First-principles data

- Ti3GaN2 [P6_3/mmc, #194]: DFT (PBEsol) enthalpy of formation -1.53 eV atom⁻¹
- HfZr2Se6 [P-31m]: vdW-DF-C09 highest Gamma-point phonon wavenumber of the calculated cell 241.6 cm^-1
- K2SnSe3 [P-1, #2], under biaxial strain of -1% in the (001) plane: hybrid DFT (HSE06) calculated Eg (direct) 2.649 eV
- SrYSi [P4/nmm, #129]: AM05 density of electronic states g(E) within roughly 0.2 eV on either side of the Fermi level 1.091 states/eV per atom
- BaCaN4 [C2]: MS-PBEl cell volume per atom 16.1 Å³ per atom
- YGa2AlN4 [I-4, #82]: DFT (PBEsol) effective mass of electrons 0.25 m0
- K2Ca2AsP [P-4m2, #115]: PET-OMat-S (machine-learned potential) Voigt–Reuss–Hill shear modulus 10.20 GPa, Hill Young's modulus EH 27.40 GPa, elastic modulus C11 42.05 GPa, elastic modulus C12 30.21 GPa, elastic modulus C13 14.76 GPa, elastic modulus C33 57.69 GPa
- Cs2La2SSe3 [P3m1, #156], under biaxial strain of -0.75% in the (0001) plane: PET-MAD-S 1.6 (machine-learned potential) E_strain 0.899 meV atom⁻¹, mean biaxial stress (tension positive) -0.554 GPa
- CdZn3SeTe3 [R3m, #160], under 8 GPa: BEEF-vdW cell volume per atom 26.3 Å³ per atom
- Mg4Cd2Te3S3 [P1, #1]: DFT (PBEsol) bulk elastic modulus 46 GPa
- InAs [P6_3/mmc, #194]: PBEsol+D3(BJ) cell volume per atom 22.1 Å³ per atom; vs expt.: InAs (F-43m): volume 27.79 Å³/atom (diffraction)
- CrNi4 [I4/m, #87]: MACE-MPA-0 (machine-learned potential) enthalpy of formation 0.00 eV atom⁻¹